[DFT-r2SCAN] rutile OsO2: atomic volume = 10.7 Å3/atom [observed: volume = 10.75 Å³/atom (diffraction)]